{"compound": "niobium monocarbide", "space_group": "P-6m2", "method": "PBE+rVV10L", "mean density of states in a window of roughly ±0.2 eV centred on E_F [states/eV per atom]": 0.827, "mean carrier speed at the Fermi energy [10⁵ m/s]": 3.633, "ħω_p (directional average) [eV]": 5.383, "in-plane Drude plasma frequency [eV]": 5.544, "Drude plasma energy ħω_p along the c axis [eV]": 5.045, "orientation-averaged ρλ product [10⁻¹⁶ Ω m²]": 7.086}
{"compound": "ordered Sn0.5Ge0.5S0.5Se0.5", "space_group": "R3m", "method": "DFT-PBEsol", "bulk modulus B [GPa]": 49}
{"compound": "ZnTe", "space_group": "F-43m", "system": "+0.5% biaxial strain in the (111) plane", "method": "bond-order (force field)", "volume [Å3/atom]": 27.5, "measured": "unstrained ZnTe (F-43m): volume = 28.22 Å³/atom (diffraction)"}
{"compound": "wurtzite beryllium telluride", "method": "LDA (VWN)", "remark": "doubtful", "m_e* [m_0]": 0.36}
{"compound": "3C-SiC", "space_group": "F-43m", "system": "-1% uniaxial strain along [110]", "method": "PET-MAD-S 1.6 (machine-learned potential)", "volume [Å3/atom]": 10.3, "measured": "unstrained SiC (F-43m): volume = 10.35 Å³/atom (diffraction)"}
{"compound": "Sr4TeO3", "space_group": "Pm-3m", "method": "rSCAN", "remark": "doubtful: it includes the strain energy of another functional's geometry", "E_mix (ref. SrO and SrTe, both Fm-3m) [meV atom⁻¹]": 631.1}
{"compound": "barium selenide", "space_group": "Fm-3m", "system": "in the unit cell of BaS", "method": "PW91", "calculated bandgap energy [eV]": 1.81, "measured": "unstrained BaSe (Fm-3m): band gap = 3.7 eV"}
{"compound": "Hf2CuAl", "space_group": "Fm-3m", "method": "DFT-PBEsol", "mean carrier speed at the Fermi energy [10⁵ m/s]": 2.927, "ħω_p (directional average) [eV]": 2.539, "orientation-averaged ρλ product [10⁻¹⁶ Ω m²]": 28.95}
{"compound": "NbP2", "space_group": "C2/m", "method": "PET-OMAD-S (machine-learned potential)", "remark": "without LO-TO splitting", "highest optical phonon frequency at Γ [cm⁻¹]": 396}
{"compound": "ordered In0.5Ga0.5N", "space_group": "P3m1", "system": "-1% (0001) biaxial strain", "method": "DFT-PBEsol", "lattice constant a [Å]": 3.317, "length of lattice vector c [Å]": 5.526, "ρ_calc [g/cm³]": 6.702, "mean nearest-neighbour distance [Å]": 1.986, "minimum first-shell coordination distance d_min of In [Å]": 2.091, "maximum first-shell bond length around indium [Å]": 2.161}
{"compound": "GaAlN2", "space_group": "R3m", "system": "+1% uniaxial strain along [1-100], other dimensions held", "method": "DFT-PBEsol", "ΔE vs. the undeformed cell [meV atom⁻¹]": 1.170, "σ_uniaxial (tensile > 0) [GPa]": 3.768}
{"compound": "CHfRuW", "space_group": "P-6m2", "method": "DFT-r2SCAN", "mean density of states in a window of roughly ±0.2 eV centred on E_F [states/eV per atom]": 0.442}
{"compound": "C3Nb2Zr", "space_group": "P-3m1", "method": "DFT-PBE", "volume [Å3/atom]": 11.9}
{"compound": "BeHg3Te4", "space_group": "P-43m", "method": "DFT-PBEsol", "volume [Å3/atom]": 31.0}
{"compound": "C2TiV", "space_group": "P-4m2", "method": "DFT-PBEsol", "bulk modulus B [GPa]": 198}
{"compound": "full-Heusler Pd2ScSn", "method": "WC", "mean density of states in a window of roughly ±0.2 eV centred on E_F [states/eV per atom]": 0.485, "mean carrier speed at the Fermi energy [10⁵ m/s]": 4.922}
{"compound": "strontium gallium tantalate", "space_group": "I4/m", "method": "DFT-PBEsol", "remark": "without LO-TO splitting", "highest optical phonon frequency at Γ [cm⁻¹]": 840}
{"compound": "Cu", "space_group": "Fm-3m", "method": "DFT-PBE", "mean density of states in a window of roughly ±0.4 eV centred on E_F [states/eV per atom]": 0.312}
{"compound": "Rb", "space_group": "Im-3m", "system": "at 4 GPa", "method": "DFT-PBEsol", "remark": "doubtful", "mean linear thermal expansivity at room temperature [ppm/K]": 12.84, "Grüneisen parameter at room temperature": 0.647, "measured": "Rb (Im-3m) at ambient pressure: linear thermal expansion coefficient = 90 10⁻⁶/K (293 K), Grüneisen parameter = 1.48 (293 K, from expansion)"}
{"compound": "calcium hexaboride", "space_group": "Pm-3m", "method": "DFT-PBEsol", "ρ_calc [g/cm³]": 2.474, "mean nearest-neighbour distance [Å]": 1.860, "lattice constant a [Å]": 4.130, "mean Ca-site bond distance (CN = 24) [Å]": 3.036, "measured": "density = 2.49 g/cm³ (cubic), a = 4.145 Å (cubic)"}
{"compound": "CuRuTa2", "space_group": "I4/mmm", "method": "PET-OMAD-S (machine-learned potential)", "lowest ω_opt(Γ) (< 0 if imaginary) [cm⁻¹]": 99.46}
{"compound": "beta-strontium cyanamide", "system": "+1.6% (0001) biaxial strain", "method": "DFT (LDA)", "volume [Å3/atom]": 16.6, "measured": "unstrained SrCN2 (R-3m): volume = 17.12 Å³/atom (293 K, diffraction)"}
{"compound": "rock-salt ScSb", "space_group": "Fm-3m", "method": "DFT-PBEsol", "volume [Å3/atom]": 24.4, "measured": "volume = 25.14 Å³/atom (diffraction)"}
{"compound": "ordered Ge0.75Si0.25", "space_group": "P-4m2", "system": "+3% (001) biaxial strain", "method": "DFT-PBEsol", "bulk modulus B [GPa]": 62}
{"compound": "tetragonal magnesium fluoride", "system": "at p = 9 GPa", "method": "DFT-PBEsol", "calculated bandgap energy [eV]": 7.43, "measured": "MgF2 (P42/mnm) at ambient pressure: band gap = 12.0 eV"}
{"compound": "Na4Cl3F", "space_group": "Pm-3m", "method": "BLYP", "volume [Å3/atom]": 21.9}
{"compound": "rock-salt sodium chloride", "space_group": "Fm-3m", "system": "at p = 4 GPa", "method": "GW (G0W0@PBEsol)", "calculated bandgap energy [eV]": 8.49, "measured": "NaCl (Fm-3m) at ambient pressure: band gap = 8.9 eV"}
{"compound": "Pb3SnTe4", "space_group": "Pm-3m", "method": "PET-OMAD-S (machine-learned potential)", "bulk modulus B [GPa]": 44}
{"compound": "ZB gallium arsenide", "system": "-1% (001) biaxial strain", "method": "r²SCAN+D3(BJ)", "calculated bandgap energy [eV]": 1.13, "measured": "unstrained GaAs (cubic, F-43m): band gap = 1.35 eV"}
{"compound": "InAlP2", "space_group": "P-4m2", "method": "WC", "calculated bandgap energy [eV]": 1.49, "measured": "Al0.5In0.5P (alloy, F-43m): smallest direct gap = 2.61 eV (film, 6e+17 carriers per cm³, p-type cladding layer in laser structure, photoreflectance)"}
{"compound": "alpha-N2SZr2", "system": "+1% (0001) biaxial strain", "method": "DFT-PBEsol", "strain perpendicular to the (0001) plane [%]": -0.780}
{"compound": "NaCl-type barium telluride", "method": "DFT (LDA)", "calculated minimum direct band gap [eV]": 2.150}